First-principles data

| formula | space group | experiment | method | remark | result |
|---|---|---|---|---|---|
| orthorhombic GdCoSi | Pnma | - | r2SCAN | - | maximum on-site magnetic moment 7.06 μB; μ_0M_s 0.00 T; absolute DOS spin polarization at E<sub>F</sub> 0.00 % |
| Mn3V2O8 | Cmce | ordered moment 4 μB (for Mn, 3.04 K, neutron powder diffraction) | r2SCAN | - | maximum on-site magnetic moment 4.04 μB; μ_0M_s 0.00 T; energy of the lowest non-ferromagnetic order relative to the ferromagnetic state -33 meV per magnetic atom |
| Ti6ZnGa | P-6m2 | - | r2SCAN | the magnetic order is undecided | maximum on-site magnetic moment 0.23 μB; μ_0M_s 0.07 T; absolute DOS spin polarization at E<sub>F</sub> 0.00 % |
| Fe2Co5Si | P4/mmm | - | r2SCAN | - | maximum on-site magnetic moment 3.04 μB; μ_0M_s 1.89 T; absolute DOS spin polarization at E<sub>F</sub> 58 %; energy of the lowest non-ferromagnetic order relative to the ferromagnetic state 127 meV per magnetic atom |
| orthorhombic Y<sub>4</sub>CuTe<sub>3</sub> | Cmmm | - | r2SCAN+rVV10 | - | maximum on-site magnetic moment 0.04 μB; μ_0M_s 0.02 T; absolute DOS spin polarization at E<sub>F</sub> 16 % |
| orthorhombic Gd<sub>2</sub>Te<sub>5</sub> | Cmcm | - | r2SCAN | the magnetic order is undecided | maximum on-site magnetic moment 7.07 μB; μ_0M_s 0.00 T; absolute DOS spin polarization at E<sub>F</sub> 0.00 %; energy of the lowest non-ferromagnetic order relative to the ferromagnetic state -4 meV per magnetic atom |
| Gd3Al | Pm-3m | - | r2SCAN | - | maximum on-site magnetic moment 7.51 μB; μ_0M_s 2.43 T; absolute DOS spin polarization at E<sub>F</sub> 33 %; energy of the lowest non-ferromagnetic order relative to the ferromagnetic state 25 meV per magnetic atom |
| cubic Ti<sub>6</sub>AuSn | Pm-3 | - | r2SCAN | - | maximum on-site magnetic moment 0.38 μB; μ_0M_s 0.00 T; absolute DOS spin polarization at E<sub>F</sub> 0.00 %; energy of the lowest non-ferromagnetic order relative to the ferromagnetic state -6 meV per magnetic atom |
| monoclinic Ba<sub>2</sub>MnRuO<sub>6</sub> | C2/m | - | HSE06 | - | maximum on-site magnetic moment 3.25 μB; μ_0M_s 0.00 T; energy of the lowest non-ferromagnetic order relative to the ferromagnetic state -120 meV per magnetic atom |
| cubic Cd<sub>31</sub>MoSe<sub>32</sub> | Pm-3m | - | r2SCAN | the magnetic order is undecided | maximum on-site magnetic moment 2.20 μB; μ_0M_s 0.02 T; absolute DOS spin polarization at E<sub>F</sub> 0.00 %; energy of the lowest non-ferromagnetic order relative to the ferromagnetic state -1 meV per magnetic atom |
| orthorhombic WMnB<sub>2</sub> | Amm2 | - | r2SCAN | - | maximum on-site magnetic moment 2.60 μB; μ_0M_s 0.00 T; absolute DOS spin polarization at E<sub>F</sub> 0.00 %; energy of the lowest non-ferromagnetic order relative to the ferromagnetic state -53 meV per magnetic atom |
| rhombohedral Cs<sub>4</sub>MnF<sub>6</sub> | R-3c | - | r2SCAN+U | the magnetic order is undecided | maximum on-site magnetic moment 4.29 μB; μ_0M_s 0.23 T; energy of the lowest non-ferromagnetic order relative to the ferromagnetic state 0.0 meV per magnetic atom |
| Fe7Rh | P-6m2 | - | r2SCAN | - | maximum on-site magnetic moment 2.97 μB; μ_0M_s 2.40 T; absolute DOS spin polarization at E<sub>F</sub> 66 % |
| monoclinic Fe<sub>4</sub>Co | C2/m | - | r2SCAN | - | maximum on-site magnetic moment 2.89 μB; μ_0M_s 2.51 T; absolute DOS spin polarization at E<sub>F</sub> 47 %; energy of the lowest non-ferromagnetic order relative to the ferromagnetic state 155 meV per magnetic atom |
| pyrochlore Er<sub>2</sub>Mn<sub>2</sub>O<sub>7</sub> | - | saturation moment per atom 1.718 μB (polycrystal, 2 K, magnetisation to 7 T) | r2SCAN | 4f moments left out | maximum on-site magnetic moment 2.57 μB; μ_0M_s 0.59 T; energy of the lowest non-ferromagnetic order relative to the ferromagnetic state 1 meV per magnetic atom |
| fresnoite-type Rb<sub>2</sub>V<sub>3</sub>O<sub>8</sub> | - | - | r2SCAN+U | the magnetic order is undecided | maximum on-site magnetic moment 0.66 μB; μ_0M_s 0.05 T; energy of the lowest non-ferromagnetic order relative to the ferromagnetic state 0.0 meV per magnetic atom |
| triclinic CuNbO<sub>3</sub>F | P-1 | - | r2SCAN | - | maximum on-site magnetic moment 0.69 μB; μ_0M_s 0.00 T; energy of the lowest non-ferromagnetic order relative to the ferromagnetic state -3 meV per magnetic atom |
| FeV2Se5 | Cmcm | - | rev-vdW-DF2 | the magnetic order is undecided | maximum on-site magnetic moment 1.45 μB; μ_0M_s 0.05 T; absolute DOS spin polarization at E<sub>F</sub> 49 %; energy of the lowest non-ferromagnetic order relative to the ferromagnetic state -1 meV per magnetic atom |
| tetragonal La<sub>6</sub>Fe<sub>13</sub>Al | I4/mcm | - | r2SCAN | the magnetic order is undecided | maximum on-site magnetic moment 2.90 μB; μ_0M_s 0.00 T; absolute DOS spin polarization at E<sub>F</sub> 0.00 %; energy of the lowest non-ferromagnetic order relative to the ferromagnetic state -1 meV per magnetic atom |
| tetragonal Fe<sub>2</sub>CoB<sub>2</sub> | P4/mbm | - | r2SCAN | - | maximum on-site magnetic moment 2.35 μB; μ_0M_s 1.68 T; absolute DOS spin polarization at E<sub>F</sub> 45 %; energy of the lowest non-ferromagnetic order relative to the ferromagnetic state 116 meV per magnetic atom |
| ZnMnO3 | R-3 | - | r2SCAN+U | - | maximum on-site magnetic moment 2.65 μB; μ_0M_s 0.72 T; energy of the lowest non-ferromagnetic order relative to the ferromagnetic state 5 meV per magnetic atom |
| delafossite AgFeO<sub>2</sub> | R-3m | - | r2SCANh | - | maximum on-site magnetic moment 4.00 μB; μ_0M_s 0.00 T; energy of the lowest non-ferromagnetic order relative to the ferromagnetic state -2 meV per magnetic atom |
| triclinic WHg<sub>7</sub>As<sub>16</sub> | P1 | - | r2SCAN+rVV10 | the magnetic order is undecided | maximum on-site magnetic moment 0.61 μB; μ_0M_s 0.00 T; absolute DOS spin polarization at E<sub>F</sub> 0.00 %; energy of the lowest non-ferromagnetic order relative to the ferromagnetic state -4 meV per magnetic atom |
| orthorhombic Hf<sub>3</sub>Co<sub>8</sub>Cu | Cmcm | - | r2SCAN | - | maximum on-site magnetic moment 1.63 μB; μ_0M_s 0.74 T; absolute DOS spin polarization at E<sub>F</sub> 51 %; energy of the lowest non-ferromagnetic order relative to the ferromagnetic state 41 meV per magnetic atom |